Simulation summary

Task: estimate the DFT-PBEsol result for Na3LiZr2Se6 (C2/m).
Answer: formation energy from the elements -1.30 eV per atom

Task: estimate the PET-OMat-S (machine-learned potential) result for AgInSn2 (P4/mmm, no. 123) (remark: without LO-TO splitting).
Answer: ω_max(Γ) 111 cm⁻¹

Q: What does LDA+U give for Cu3PSe4 (I-42m, no. 121)?
A: The volume is 19.7 Å³ per atom.
As measured, Cu3PSe4 (Pmn21) has a volume of 20.39 Å³/atom (diffraction).

Q: What does DFT-HSE06 give for 2H-TaTe2 (P63/mmc)?
A: The theoretical bandgap energy is 0.00 eV.
In experiments on TaTe2 (C2/m), the band gap is 0 eV (metallic, no gap).